{"formula": "indium niobate", "sg": "P21212", "xc": "HSE06", "calculated band gap [eV]": 3.82}
{"formula": "VCr7", "sg": "I4/mmm", "case": "at 4 GPa", "xc": "HSE06", "volume [Å³ per atom]": 11.1}
{"formula": "tantalum arsenide", "sg": "Fm-3m", "xc": "HSE06", "density of states within about 0.2 eV of the Fermi level [states/eV per atom]": 0.659, "mean Fermi velocity [10⁵ m/s]": 7.263, "shear modulus (Hill average) [GPa]": 61.01, "Young's modulus (Hill average) [GPa]": 163.9, "elastic constant C11 [GPa]": 421.3, "elastic constant C12 [GPa]": 51.05}
{"formula": "Hf2Ni4ZnGa", "sg": "P-3m1", "case": "-0.8% uniaxial strain along [1-100]", "xc": "PET-OMat-S (machine-learned potential)", "energy relative to the unstrained cell [meV/atom]": 0.484, "uniaxial stress, positive in tension [GPa]": -1.375}
{"formula": "ZrSnSe2S2", "sg": "P-4", "case": "+2.4% biaxial strain in the (110) plane, other dimensions held", "xc": "r²SCAN", "remark": "doubtful", "hole mass (harmonic mean over directions) [m_e]": 2.581}
{"formula": "U2Nb", "sg": "P6/mmm", "xc": "HSE06", "formation energy [eV per atom]": 0.00}
{"formula": "ordered NbCo2Al0.5Ga0.5", "sg": "P4/mmm", "case": "P4/mmm order with 100% unlike pairs", "xc": "PBEsol+DMFT", "largest lasting moment of a d shell in the paramagnet [μB]": 0.568, "largest instantaneous moment of a d shell [μB]": 1.703, "mass enhancement of the quasiparticles": 2.057}
{"formula": "La4AlSbSe2", "sg": "P2/m", "xc": "HISS", "volume [Å³ per atom]": 31.3}
{"formula": "AgCd2GaS4", "sg": "Pmn21", "xc": "HSE12s", "calculated band gap [eV]": 2.36, "expt.": "optical gap = 2.15 eV (orthorhombic, 300 K)"}
{"formula": "ordered YAuSi0.25Ge0.75", "sg": "Cm", "xc": "r²SCAN", "shortest distance from Si to its first shell of neighbours [Å]": 2.518, "longest distance from Si to its first shell of neighbours [Å]": 2.524}
{"formula": "C3H12GaN", "sg": "R3m", "case": "at 8 GPa", "xc": "HSE06+D3", "volume [Å³ per atom]": 6.8, "expt.": "C3H12GaN (R3m) at ambient pressure: volume = 9.78 Å³/atom (150 K, diffraction)"}
{"formula": "Pt3Pd4Cu", "sg": "I4/mmm", "case": "at 15 GPa", "xc": "PBEsol", "volume [Å³ per atom]": 13.6}
{"formula": "La4PtO8", "sg": "Cmmm", "case": "at 6 GPa", "xc": "r²SCAN+D3(BJ)-ATM", "calculated smallest direct gap [eV]": 2.482}
{"formula": "PdGa5", "sg": "I4/mcm", "case": "+6.75% shear strain between [110] and [001]", "xc": "r²SCAN", "mean distance to the nearest neighbour [Å]": 2.585, "shortest distance from Pd to its first shell of neighbours [Å]": 2.483, "longest distance from Pd to its first shell of neighbours [Å]": 2.749}
{"formula": "CF3I", "sg": "Cmce", "xc": "HISS", "calculated band gap [eV]": 5.20}
{"formula": "LiCaLuF6", "sg": "P3", "case": "+1.6% uniaxial strain along [1-100], other dimensions held", "xc": "PBEsol", "remark": "doubtful: the differences between the cells may be largely numerical noise or rounding", "electron effective mass [electron masses]": 0.55}